DFT results

Task: estimate the r2SCAN, at 300 K with vibrations result for Zr4TlC2 in Cmcm, no. 63.
Answer: r2SCAN volume at 300 K including vibrational effects 17.63 Å³ per atom

Q: What does r2SCAN, at 300 K with vibrations give for CdAl4As4S in R3m, no. 160?
A: The r2SCAN volume at 300 K including vibrational effects is 23.42 Å³ per atom.

Task: estimate the r2SCAN, at 300 K with vibrations result for TiNb2C2 in R-3m, no. 166.
Answer: r2SCAN volume at 300 K including vibrational effects 12.63 Å³ per atom

Q: What does r2SCAN, at 300 K with vibrations give for ordered Hf0.375Zr0.625N in P-6m2, no. 187?
A: The r2SCAN volume at 300 K including vibrational effects is 12.00 Å³ per atom.

Task: estimate the r2SCAN, at 300 K with vibrations result for Sr6ZrO8 in Fm-3m, no. 225.
Answer: r2SCAN volume at 300 K including vibrational effects 17.62 Å³ per atom

Task: estimate the r2SCAN, at 300 K with vibrations result for Cu4TiTe4 in I-42m, no. 121.
Answer: r2SCAN volume at 300 K including vibrational effects 24.11 Å³ per atom

Task: estimate the r2SCAN, at 300 K with vibrations result for chromium gallium carbide in P6_3/mmc, no. 194.
Answer: r2SCAN volume at 300 K including vibrational effects 12.01 Å³ per atom

Q: What does r2SCAN, at 300 K with vibrations give for moganite (silicon dioxide) in C2/c, no. 15?
A: The r2SCAN volume at 300 K including vibrational effects is 12.85 Å³ per atom.
Experiment gives SiO2 (C2/c) a volume of 12.67 Å³/atom (298 K, diffraction).

Task: estimate the r2SCAN, at 300 K with vibrations result for antiperovskite Y3AlC.
Answer: r2SCAN volume at 300 K including vibrational effects 23.54 Å³ per atom

Task: estimate the r2SCAN+rVV10, at 300 K with vibrations result for Zn3BeS4 in R3m.
Answer: r2SCAN volume at 300 K including vibrational effects 18.27 Å³ per atom

Task: estimate the r2SCAN, at 300 K with vibrations result for Ni6Al2B in Fm-3m, no. 225.
Answer: r2SCAN volume at 300 K including vibrational effects 10.75 Å³ per atom

Task: estimate the r2SCAN, at 300 K with vibrations result for orthorhombic barium metaniobate in C222_1, no. 20.
Answer: r2SCAN volume at 300 K including vibrational effects 13.94 Å³ per atom
In experiments on it, the volume is 13.76 Å³/atom (diffraction).

Q: What does r2SCAN, at 300 K with vibrations give for ScTi4N5 in Immm, no. 71?
A: The r2SCAN volume at 300 K including vibrational effects is 9.91 Å³ per atom.

Q: What does r2SCAN, at 300 K with vibrations give for NbPd2 in Immm, no. 71?
A: The r2SCAN volume at 300 K including vibrational effects is 15.72 Å³ per atom.

Q: What does r2SCAN, at 300 K with vibrations give for theta-tantalum mononitride?
A: The r2SCAN volume at 300 K including vibrational effects is 10.84 Å³ per atom.
When TaN (P-6m2) is measured, the volume is 10.78 Å³/atom (diffraction).

Q: What does r2SCAN, at 300 K with vibrations give for CaCu2Si in P6_3/mmc, no. 194?
A: The r2SCAN volume at 300 K including vibrational effects is 18.02 Å³ per atom.